Computed values

1. Li2O (Fm-3m), +2.4% biaxial strain in the (110) plane, other dimensions held: r2SCAN-L (remark: doubtful: the result may have an error that comes from the set-up or the analysis) average of the two in-plane principal stresses (tension taken as positive) 5.042 GPa
2. Pt4Zr3Sb4 (I-42m): PBEsol C13 97.15 GPa, C33 180.5 GPa, C44 56.79 GPa, νH 0.320, longitudinal wave speed cL in a polycrystal 4.369 km/s, S-wave velocity of the polycrystalline material 2.250 km/s
3. hexagonal Mg3BN3, (11-20) biaxial strain, ε = -0.5%: PBEsol V/N 12.3 Å³ per atom; vs experimental value: unstrained Mg3BN3 (P63/mmc): volume 12.46 Å³/atom (diffraction)
4. YMgNO (Pmc2_1): LDA theoretical VBM–CBM gap 1.45 eV
5. Al8Pt3Ni (Pm-3m): r2SCAN (remark: without LO-TO splitting) maximum zone-center phonon frequency (no LO-TO splitting) 342 1/cm
6. HOF (P212121), at 1 GPa: HSE06+D3 lowest q = 0 optical phonon frequency ν_opt (minus sign if imaginary) 76.23 1/cm
7. SnIn2ZnP4 (I-42m): PBEsol+D3(BJ) ΔHf -0.15 eV per atom
8. Ga2In2N3As (Pmm2): PBEsol lowest q = 0 optical phonon frequency ν_opt (minus sign if imaginary) 57.76 1/cm
9. Co3IrSi4 (R3): PBEsol ΔHf -0.70 eV per atom
10. Ti3TaNb4Si4 (C2/m): PET-OMat-S (machine-learned potential) θD from the mean sound velocity 481.0 K
11. Zn3CdSe2Te2 (Pm): r2SCAN lowest q = 0 optical phonon frequency ν_opt (minus sign if imaginary) 40.17 1/cm
12. Mg2SiGeSb4 (I-4): HSE06 theoretical VBM–CBM gap 1.11 eV
13. In2ZrHf3C2 (P3m1): MACE-MPA-0 (machine-learned potential) (remark: without LO-TO splitting) maximum zone-center phonon frequency (no LO-TO splitting) 488 1/cm
14. GaAl3Fe4Ge4 (I4mm): LAK near-Fermi-level density of states (DOS, window half-width ≈ 0.4 eV) 0.511 states/eV per atom
15. Nb6CN5 (R32): HSE06 theoretical VBM–CBM gap 0.00 eV
16. Zr2AgAl (P4/mmm), +1% uniaxial strain along [110]: HSE06 lowest q = 0 optical phonon frequency ν_opt (minus sign if imaginary) 111.7 1/cm
17. BaPtZn2Sn (I4mm): BLYP V/N 25.8 Å³ per atom
18. In2SrP2 (R-3m): r2SCAN θD from the mean sound velocity 310.2 K
19. SiHF3 (Cmc2_1): SevenNet-0+D3(BJ) (machine-learned potential) (remark: without LO-TO splitting) maximum zone-center phonon frequency (no LO-TO splitting) 2382 1/cm
20. Mg4RbSb3 (P4/mmm), at a pressure of 2 GPa: vdW-DF2 theoretical VBM–CBM gap 0.93 eV
21. Cd3MgO4 (Pmmm), on the lattice of Ca3MgO4: HSE06 average distance from each atom to its closest neighbor 2.286 angstrom, average distance from the Cd site to its 6 nearest neighbors 2.367 angstrom
22. W2SrBaO8 (I-4m2): r2SCAN (remark: without LO-TO splitting) maximum zone-center phonon frequency (no LO-TO splitting) 972 1/cm
23. Cu2ScLuO2S2 (P4mm): HSE06 lowest q = 0 optical phonon frequency ν_opt (minus sign if imaginary) 28.50 1/cm
24. Pt2W (I4/mmm): PBEsol (remark: without LO-TO splitting) maximum zone-center phonon frequency (no LO-TO splitting) 179 1/cm
25. Ta2Nb4MoW5 (Cm): HSEsol theoretical VBM–CBM gap 0.00 eV
26. cubic ZrC, +1% [111] uniaxial strain: HSE06 near-Fermi-level density of states (DOS, window half-width ≈ 0.2 eV) 0.104 states/eV per atom, strain energy Es 1.743 meV atom⁻¹, stress along the uniaxial loading direction (positive for tension) 4.286 GPa
27. YMn2Ge2 (I4/mmm): PET-OMat-S (machine-learned potential) ΔHf -0.51 eV per atom
28. Au3Pt (Pmm2): r2SCAN+SOC V/N 16.8 Å³ per atom
29. IrPtSi (F-43m): r2SCAN lattice constant a 5.643 angstrom, crystal density 15.35 g/cm³, average distance from each atom to its closest neighbor 2.444 angstrom
30. Ga2NP (R3m), (0001) biaxial strain, ε = -3%: r2SCAN (remark: without LO-TO splitting) maximum zone-center phonon frequency (no LO-TO splitting) 649 1/cm
31. InAu2Sb (Pm), -1.5% uniaxial strain along [010]: rev-vdW-DF2 V/N 22.6 Å³ per atom
32. CoZr2Si2 (C2/m), +0.8% [010] uniaxial strain: r2SCAN V/N 15.9 Å³ per atom